First-principles data

| Compound | Symmetry | measured | Theory | Remark | Formation energy per atom [eV/atom] |
|---|---|---|---|---|---|
| AgZn₂AlS₄ | I-42m, #121 | - | optB86b-vdW | - | -0.9 |
| Cs₂CaCd₂Se₄ | C2/m, #12 | - | BEEF-vdW | - | -1.2 |
| ZnCdAl₂Ga₂O₈ | C2/m, #12 | - | HSE06 | - | -2.1 |
| BaMgAs₂ | P-6m2, #187 | - | vdW-DF3-opt1 | - | -0.7 |
| Rb₂AgBr₃Cl | Amm2, #38 | - | r²SCAN+rVV10 | - | -1.5 |
| IrRhAl2 | Fm-3m | - | MS1 | - | -1.1 |
| Mo₄C₃ | Cmmm, #65 | - | SCAN+rVV10 | - | 0.0 |
| CaCuSn | P4/nmm, #129 | - | r²SCAN-L | - | -0.4 |
| B₇As₂Sb₅ | R3m, #160 | - | PBEsol | - | 0.3 |
| SnSi₆C | P3m1, #156 | - | mBEEF | - | 0.4 |
| Ti5AlC2 | P-6m2 | - | WC | doubtful: it includes the strain energy of another functional's geometry | -0.6 |
| W₂Ta₂C₃ | C2/m, #12 | - | r²SCAN-L | doubtful: it includes the strain energy of another functional's geometry | -0.3 |
| AuAgF6 | P312 | - | HSE06 | doubtful: it includes the strain energy of another functional's geometry | -1.0 |
| VGe₂ | Fddd, #70 | - | PBEsol | - | -0.2 |
| SrPbO₃ | I4/mcm, #140 | SrPbO3 (Pnma): formation enthalpy -949.4 kJ/mol, or -1.968 eV/atom (powder, 298.15 K, isoperibol solution calorimetry in 6M HCl) | r2SCAN | - | -1.9 |
| Hf₆Al₃CN₂ | C2/m, #12 | - | r²SCAN+SOC | - | -1.0 |
| In₃Ga₂Al₂P₇ | R3m, #160 | - | r2SCAN | - | -0.5 |
| Ti6AgTe2 | P-62m | - | PBEsol | - | -0.3 |
| BaCuSi | P63/mmc | - | r²SCAN+SOC | - | -0.3 |
| LiAlTe₂ | P3m1, #156 | - | PET-OMat-S (machine-learned potential) | - | -0.6 |
| Ru₂C | Pnnm, #58 | - | RPA@r²SCAN | - | 0.4 |
| ZnPb2SnTe4 | P2/m | - | SevenNet-l3i5 (machine-learned potential) | - | -0.3 |
| Ni₈Li₃Cu | P-3m1, #164 | - | PET-OMat-S (machine-learned potential) | - | 0.0 |
| YHTeSe | Pm, #6 | - | rVV10 | - | -0.9 |
| MgCuInTeS2 | Cm | - | r2SCAN | - | -0.8 |
| Pb₂Ge₃ | Imma, #74 | - | PET-OMAD-S (machine-learned potential) | - | 0.2 |
| BaNiCuSi | P6₃mc, #186 | - | HSE06 | doubtful: it includes the strain energy of another functional's geometry | -0.3 |
| SrPbFeNbO₆ | F-43m, #216 | - | OFR2 | not the ground state | -2.2 |
| ZrRhSi | Pnma, #62 | - | LDA | doubtful: it includes the strain energy of another functional's geometry | -1.2 |
| MgIn₂Se₄ | I-42m, #121 | - | r²SCAN+D3(BJ) | doubtful: it includes the strain energy of another functional's geometry | -0.9 |
| TiW2 | Fd-3m | - | optB88-vdW | - | 0.0 |
| Li₂HgGeS₂Se₂ | C2, #5 | - | MS-PBEl | - | -0.7 |